Simulation summary

formula  space group  case  theory  remark  result  experiment
Y7SbS5  Cmcm  -  r2SCAN+rVV10  -  calculated density 5.07 g/cm³; ΔE vs. competing phases 5 meV/atom; atomization energy per atom 5.74 eV/atom; N(EF) 0.56 per eV per atom  -
LuCuO3  Pnma  element: Cu  PBEsol+U+V (U and V by linear response)  -  maximum local magnetic moment (PBEsol+U+V) 0.00 μ_B  -
BaSnO2  P2_1/c  -  r2SCAN  -  electronic dielectric permittivity εel (r2SCAN meta-GGA) 5.07  -
Ca3NBr3  P2_1/m  (1 0 -2) face  r2SCAN  -  surface formation energy 0.2 J m⁻²  -
Sn3Ge8VTe12  Cm  -  r2SCAN+rVV10  -  V/N 28 Å³ per atom  -
V6Si5  Ibam  (031) surface  PBEsol  -  WF 4.3 eV  -
Hf3Ti2Sb3  P6_3/mcm  (10-10) face  r2SCAN  -  surface formation energy 1.1 J m⁻²  -
LiMgPO4  Pnma  -  r2SCAN  -  shear modulus 66 GPa; Young's modulus 161 GPa  -
Y2RuO6  P2_1/c  -  r2SCAN+rVV10  -  shear modulus 49 GPa; Young's modulus 126 GPa  -
Bi7Ta3O18  P1  Li_i defect  the study of a defect (r2SCAN, against HSE06's band edges, with one trapped carrier's self-interaction removed)  -  energy of formation of the defect with the Fermi energy at the gap centre, in the growth limit that favours it 0.52 eV; energy to form the interstitial from its elemental reservoir at a mid-gap Fermi level -2.01 eV  -
TlSnTe2  P-3m1  -  r2SCAN+rVV10  -  compression modulus 37 GPa  -
Al31Bi  Pm-3m  (1 1 1) face  r2SCAN  -  surface formation energy 0.8 J m⁻²  -
CaIr  R-3m  -  r2SCAN+rVV10  -  calculated density 6.75 g/cm³; ΔE vs. competing phases 154 meV/atom; atomization energy per atom 5.17 eV/atom; N(EF) 0.77 per eV per atom  -
Sc2Ti3O9  C2/m  gap: HSE06, wavelength: 589, thickness: 500  r2SCAN+rVV10 with independent particles and HSE06's gap, at 589 nm  -  refractive index n at 589 nm (below the direct band gap) 2.37; refractive-index anisotropy Δn at 589 nm (when below the direct energy gap) 0.136  -
Fe2HfAl  Fm-3m  -  r2SCAN, from the Fermi surface  -  ⟨ωp⟩ 2.75 eV  -
Cu15Sn4  I-43d  -  r2SCAN  -  calculated density 9.04 g/cm³; ΔE vs. competing phases 58 meV/atom; atomization energy per atom 3.70 eV/atom; N(EF) 0.18 per eV per atom  -
Ta2N  P4/nmm  -  r2SCAN  -  magnetization M 0.0 μB/atom  -
CuGaOS  P2_1/c  element: Ag  HSE06  -  mean binding energy of silver atoms in the host's interstices -0.37 eV; volumetric strain ΔV/V0 due to filling with Ag 25.6 %; computed band gap after filling with silver 0.83 eV  -
K2Nb3Br9  C2/m  (1 3 0) face  r2SCAN+rVV10  perhaps lowered by a distortion  surface formation energy 0.2 J m⁻²  -
Cd2NiTeO6  P2_1/c  -  r2SCAN+rVV10  -  maximum local moment m_max 1.66 μ_B; magnetization 0.00 T; ferromagnetic stabilization energy relative to the lowest competing magnetic order -3 meV per magnetic atom  -
TaIrSi  Pnma  -  r2SCAN  +0.56 eV on another face  atomic hydrogen adsorption energy minus OH adsorption energy from the r²SCAN meta-GGA 0.85 eV  -
La2Ir2O7  Fd-3m  (1 1 1) face  PBEsol  -  surface formation energy 1.1 J m⁻²  -
YPd2Al3  P6/mmm  -  RPA on RPBE's orbitals, for r2SCAN's lowest face  -  E_surf (RPA) 1.65 J m⁻²  -
SrNi2(PO4)2  P-1  -  r2SCAN+U  -  V/N 12 Å³ per atom  volume = 11.50 Å³/atom (diffraction)